First-principles data

HSE06@PBE gives ordered MgS0.875Se0.125 in P3m1 (-1% uniaxial strain along [1-100]) a computed VBM–CBM gap of 3.48 eV.
PBE0@PBE predicts that a sheet of MoSe2 has a computed VBM–CBM gap of 2.74 eV.
HSE06@PBE gives Li2HfWO6 in R3 (-4.5% uniaxial strain along [0001], other dimensions held) a computed VBM–CBM gap of 5.03 eV.
Measurements on unstrained TlBiS2 (R-3m) find a band gap of 0.4 eV. r2SCAN meta-GGA predicts that TlBiS2 in R-3m (-3.6% uniaxial strain along [11-20]) has a computed VBM–CBM gap of 0.55 eV.
HSE06+D3(BJ) gives La2TaSbO8 in Cm (-1% biaxial strain in the (010) plane) a computed VBM–CBM gap of 4.94 eV.
As measured, In0.5Ga0.5P (alloy, F-43m) has a band gap of 1.9 eV (295 K). PBE+D3 gives ordered In0.5Ga0.5P in P3m1 a computed VBM–CBM gap of 0.52 eV.
DFT (PBEsol) gives a two-dimensional structure of ordered Ge0.5Sn0.5SSe (-1.2% uniaxial strain along a shortest lattice vector) a computed VBM–CBM gap of 0.25 eV.
r2SCAN meta-GGA predicts that WCu in Pmma has a computed VBM–CBM gap of 0.00 eV.